As$_4$GeS$_8$ (F$\bar{4}$3m), at a pressure of 4.5 GPa by PBEsol → cell volume per atom 20.2 Å^3/atom
I$_6$NbV (P$\bar{3}$1m), uniaxial [11$\bar{2}$0] strain of +1.5% by r2SCAN+D3(BJ) → cell volume per atom 36.4 Å^3/atom
Zr3O (R-3c), +2% biaxial strain in the (11-20) plane by SevenNet-0 (machine-learned potential) → cell volume per atom 18.6 Å^3/atom [expt.: unstrained Zr3O (R-3c): volume 17.83 Å³/atom (diffraction)]
Ca$_3$HfO$_7$Ti (I4mm) by r²SCAN → cell volume per atom 13.0 Å^3/atom